Simulation summary

InBi₃Te₆ (R3m, no. 160) by r2SCAN+rVV10 => volume 34.0 Å^3/atom
perovskite HfCaO₃ by r²SCAN => volume 12.7 Å^3/atom
CeYbSe3 (Cmcm) by r2SCAN+rVV10 => volume 26.1 Å^3/atom; vs experiment: volume = 25.98 Å³/atom (diffraction)
Zr₃N (Cmcm, no. 63) by r²SCAN => volume 18.8 Å^3/atom
Zn₄Pd₄La₃ (Immm, no. 71) by r²SCAN => volume 20.5 Å^3/atom
GeClF3 (Cmc21) by r2SCAN+rVV10 => volume 18.4 Å^3/atom
perovskite MnCaO₃ (Pnma, no. 62) by HSE06 => volume 10.2 Å^3/atom
AlNb₄C₂ (P6₃/mmc, no. 194) by r²SCAN => volume 14.4 Å^3/atom